| Formula | Symmetry | System | Functional | Remark | Result | expt. |
|---|---|---|---|---|---|---|
| ordered InP0.5Sb0.5 | P-3m1, #164 | neutral Sb vacancy (site 1 of 2), periodic cell with 36 atoms | r²SCAN+SOC | - | electronic density of states near the Fermi level (within about 0.4 eV) 0.357 states/eV per atom | - |
| tin monosulfide | P212121, #19 | (001) facet, 19.4 Å thick film | r2SCAN | - | calculated E_g^dir 0.762 eV | bulk SnS (orthorhombic alpha, Pnma): smallest direct gap = 1.5 eV |
| Au6Cu7 | R-3m, #166 | - | EAM (force field) | without LO-TO splitting | highest optical phonon frequency at Γ 342 cm-1 | - |
| NiCo3B2 | Fmm2, #42 | - | PBEsol | - | electronic density of states near the Fermi level (within about 0.4 eV) 1.099 states/eV per atom; spin polarization near E_F -40.47 %; largest on-site spin moment 0.767 μB | - |